Computed values

When half-Heusler VCoSn (F-43m) is calculated with PBEsol, the formation energy is -0.19 eV per atom.
We ran PET-OMAD-S (machine-learned potential) on Ru₃Ir (Pm-3m) and found that its transverse speed of sound in a polycrystal is 3.927 km/s and its elastic Debye temperature is 542.5 K.
In the lab, Mg2Ge (Fm-3m) at ambient pressure shows a bulk modulus of 54.6 GPa (single crystal, from measured single-crystal elastic constants). We ran PBE on antifluorite Mg₂Ge (at 1.5 GPa) and found that its bulk modulus is 56 GPa.
In experiments on ZnS (P63mc), the bulk modulus is 76 GPa (single crystal). We ran WC on wurtzite ZnS and found that its bulk modulus is 93 GPa.
We ran RPBE on Sn₃WO₈ (Immm) (remark: doubtful: it includes the strain energy of another functional's geometry) and found that its energy of mixing from SnO2 and WO2 in the P42/mnm structure is 14.70 meV/atom.
Measurements on unstrained ZnSe (zinc blende, F-43m) find a highest zone-centre phonon of 205 cm⁻¹ (powder, 300 K, Raman scattering). We ran PBE on zinc-blende ZnSe (F-43m) (+1% biaxial strain in the (111) plane) (remark: without LO-TO splitting) and found that its highest zone-center phonon is 193 cm⁻¹.
When unstrained GaP (F-43m) is measured, the hole mobility is 150 cm²/(V s) (298 K). When unstrained GaP (zincblende, F-43m) is measured, the electron mobility is 200 cm²/(V s) (300 K). When zinc blende GaP (-1.6% biaxial strain in the (001) plane) is calculated with PBEsol on HSE06 bands + SOC, the electron mobility at 300 K (mean over directions) is 367.7 cm²/(V s), the electron mobility at 300 K (in the strained plane, on average) is 299.5 cm²/(V s), the electron mobility at 300 K (normal to the strained plane) is 504.0 cm²/(V s), the hole mobility at 300 K (mean over directions) is 400.4 cm²/(V s), the hole mobility at 300 K (in the strained plane, on average) is 413.6 cm²/(V s) and the hole mobility at 300 K (normal to the strained plane) is 374.0 cm²/(V s).
Experiment gives TaB2 (P6/mmm) a = 3.09, c = 3.24 Å (C32) and a density of 12.6 g/cm³ (AlB2 type, X-ray). When AlB2-type TaB₂ (P6/mmm) is calculated with PBEsol, the lattice constant a is 3.085 Å, the lattice constant c is 3.286 Å, the density is 12.42 g/cm³, the mean distance to the nearest neighbour is 1.995 Å and the mean distance from Ta to its 12 nearest neighbours is 2.423 Å.